| crystal | space group | case | functional | remark | result | experiment |
|---|---|---|---|---|---|---|
| Nb2Ta2CN3 | Cmmm | - | PET-MAD-S 1.6 (machine-learned potential) | - | lowest optical-branch frequency at the BZ center (negative for an imaginary mode) 79.78 cm^-1 | - |
| TiSn3S8 | R-3m | under uniaxial strain of +1% in the [1-100] direction | DFT-PBEsol | - | calculated band gap 0.42 eV | - |
| TaNb3As2P2 | Cm | under uniaxial strain of -1.6% in the [010] direction | DFT-PBE | - | d_max from As to its first coordination shell 2.648 Å; average transverse strain 0.547 % | - |
| YSc2AlN4 | P4mm | - | DFT-PBE | - | CBM effective mass 0.23 m_e | - |
| SnPtS2Se2 | P3m1 | under uniaxial strain of +2.4% in the [1-100] direction | LAK | - | calculated band gap 0.68 eV | - |
| ferroelectric LiNbO3 | R3c | -3% uniaxial strain along [11-20] | DFT-PBEsol | - | direction-averaged hole mass m_h (harmonic mean) 1.797 m_e; strain energy E_s 5.244 meV per atom; uniaxial stress σ (positive in tension) -5.202 GPa | - |
| NbRu3Al2 | Cmmm | under uniaxial strain of +2.4% in the [001] direction | MACE-MPA-0 (machine-learned potential) | - | atomic volume 14.7 Å3/atom | - |
| Dy3Cr2Si2As | Cmcm | - | DFT-PBE | - | E_form -0.66 eV per atom | - |
| MgCd2ZnS4 | Cm | - | DFT (r2SCAN) | - | D_calc 3.964 g/cc; ⟨d_NN⟩ 2.416 Å; lattice constant a 13.42 Å; cell length b 4.020 Å; c lattice constant 6.980 Å; β (conventional cell) 99.89 degrees | - |
| TaNbC | Cm | - | WC | doubtful: it includes the strain energy of another functional's geometry | energy relative to the ordered Pm structure -0.511 meV per atom | - |
| Mg14SnSb | Amm2 | ε_biax = -1.2% in the (001) plane | DFT-PBEsol | doubtful | strain energy E_s 1.993 meV per atom | - |
| InGa5N6 | P31m | ε_biax = +2% in the (10-10) plane | DFT (LDA) | - | calculated band gap 1.20 eV | - |
| OsPb | P213 | - | DFT (LDA) | - | lowest optical-branch frequency at the BZ center (negative for an imaginary mode) 36.10 cm^-1 | - |
| SnWO5 | I4mm | - | PBEsol+U | - | calculated band gap 1.77 eV | - |
| Mg2Zn2SeTe3 | R3m | - | DFT-PBE | - | E_form -0.75 eV per atom | - |
| CsCl-type AgZn | - | - | DFT-PBEsol | - | atomic volume 15.2 Å3/atom | volume 15.72 Å³/atom (diffraction) |